First-principles data

Calculations on La2ScAlO6 [P-6m2] with MACE-MPA-0 (machine-learned potential) yield a lowest q = 0 optical phonon frequency ν_opt (minus sign if imaginary) of -162.7 cm-1.
Calculations on Fe5Ni3 [#65] with SevenNet-0 (machine-learned potential) yield a lowest q = 0 optical phonon frequency ν_opt (minus sign if imaginary) of 62.54 cm-1.
With PBE+D4, we obtain for RbCdF3 [#221] (in the CsCdF3 lattice) a lowest q = 0 optical phonon frequency ν_opt (minus sign if imaginary) of 50.79 cm-1, an average high-frequency dielectric constant of 2.380, a static refractive index n(0) averaged over directions of 1.543 and a Δn (ne − no) of 0.000.
With GGA-PBEsol, we obtain for ScGaAl2N4 [Pm] a lowest q = 0 optical phonon frequency ν_opt (minus sign if imaginary) of 147.8 cm-1, an average high-frequency dielectric constant of 5.551 and a static refractive index n(0) averaged over directions of 2.356.
Calculations on ordered Al0.75In0.25P [#215] (+0.5% uniaxial strain parallel to [001]) with PET-OMAD-S (machine-learned potential) yield a lowest q = 0 optical phonon frequency ν_opt (minus sign if imaginary) of 82.86 cm-1.
Calculations on NiGeC [F-43m] (on the lattice of NiSiC) with GGA-PBE yield a lowest q = 0 optical phonon frequency ν_opt (minus sign if imaginary) of 192.3 cm-1.
With GGA-PBEsol, we obtain for RbScOSe [Pmm2] a lowest q = 0 optical phonon frequency ν_opt (minus sign if imaginary) of 64.74 cm-1.
Calculations on VFeNi6 [Cmmm] with SevenNet-0 (machine-learned potential) yield a lowest q = 0 optical phonon frequency ν_opt (minus sign if imaginary) of 112.6 cm-1.
Calculations on NdRuO3 [#221] with SevenNet-0 (machine-learned potential) yield a lowest q = 0 optical phonon frequency ν_opt (minus sign if imaginary) of -256.5 cm-1.
With PET-MAD-S 1.6 (machine-learned potential), we obtain for GeSn4SeTe4 [#107] a lowest q = 0 optical phonon frequency ν_opt (minus sign if imaginary) of -91.83 cm-1.
Calculations on In5GaP5Sb [#156] with GGA-PBEsol yield a lowest q = 0 optical phonon frequency ν_opt (minus sign if imaginary) of 25.06 cm-1.
With PET-OMat-S (machine-learned potential), we obtain for TiIrO3 [R3c] a lowest q = 0 optical phonon frequency ν_opt (minus sign if imaginary) of 115.1 cm-1.
Calculations on PbRu3O8 [#12] with MACE-MPA-0 (machine-learned potential) yield a lowest q = 0 optical phonon frequency ν_opt (minus sign if imaginary) of 53.76 cm-1.
With r2SCAN meta-GGA, we obtain for ordered Ga0.5Al0.5N [#26] (-1% uniaxial strain parallel to [010]) a lowest q = 0 optical phonon frequency ν_opt (minus sign if imaginary) of 148.8 cm-1, an average high-frequency dielectric constant of 4.746 and a static refractive index n(0) averaged over directions of 2.179. As measured, Ga0.5Al0.5N (alloy, P63mc) has an electronic permittivity of 4.4 (film, in the basal plane, infrared ellipsometry).
With GGA-PBE, we obtain for MgGa2As2 [#166] a lowest q = 0 optical phonon frequency ν_opt (minus sign if imaginary) of 68.01 cm-1.
With SevenNet-l3i5 (machine-learned potential), we obtain for a sheet of AuBr (biaxially strained in plane by -1%) (remark: doubtful: it relaxed to a cell whose proportions differ from the given one's by over 8%) a lowest q = 0 optical phonon frequency ν_opt (minus sign if imaginary) of 29.92 cm-1.
With GGA-PBEsol, we obtain for tetragonal BaTiO3 [P4mm] (+1.6% biaxial strain in the (100) plane) a lowest q = 0 optical phonon frequency ν_opt (minus sign if imaginary) of -191.3 cm-1.
Calculations on Au2CuIn3Sn6 [#156] with PET-OMat-S (machine-learned potential) yield a lowest q = 0 optical phonon frequency ν_opt (minus sign if imaginary) of 24.19 cm-1.
With PBE+D3(BJ), we obtain for WMoSSe3 [#8] (under +1.8% shear between [010] and [100]) a lowest q = 0 optical phonon frequency ν_opt (minus sign if imaginary) of 107.4 cm-1, an average high-frequency dielectric constant of 13.58 and a static refractive index n(0) averaged over directions of 3.686.
With GFN1-xTB (tight binding), we obtain for ScGa5N6 [#8] a lowest q = 0 optical phonon frequency ν_opt (minus sign if imaginary) of 71.46 cm-1.
With GGA-PBEsol, we obtain for CuAu-ordered In0.5Ga0.5Sb (+1.6% uniaxial strain parallel to [100]) a lowest q = 0 optical phonon frequency ν_opt (minus sign if imaginary) of 42.51 cm-1.
Calculations on SnPt2S6 [#162] (-1% isotropic strain within the (0001) plane) with PBE+D3(BJ) yield a lowest q = 0 optical phonon frequency ν_opt (minus sign if imaginary) of 79.06 cm-1.
With GGA-PBEsol, we obtain for ZnHgS2 [P-4m2] (-0.75% uniaxial strain along [100]) a lowest q = 0 optical phonon frequency ν_opt (minus sign if imaginary) of 40.81 cm-1.
With GGA-PBEsol, we obtain for Hf3SnO8 [Immm] a lowest q = 0 optical phonon frequency ν_opt (minus sign if imaginary) of 56.00 cm-1, an average high-frequency dielectric constant of 4.710 and a static refractive index n(0) averaged over directions of 2.170.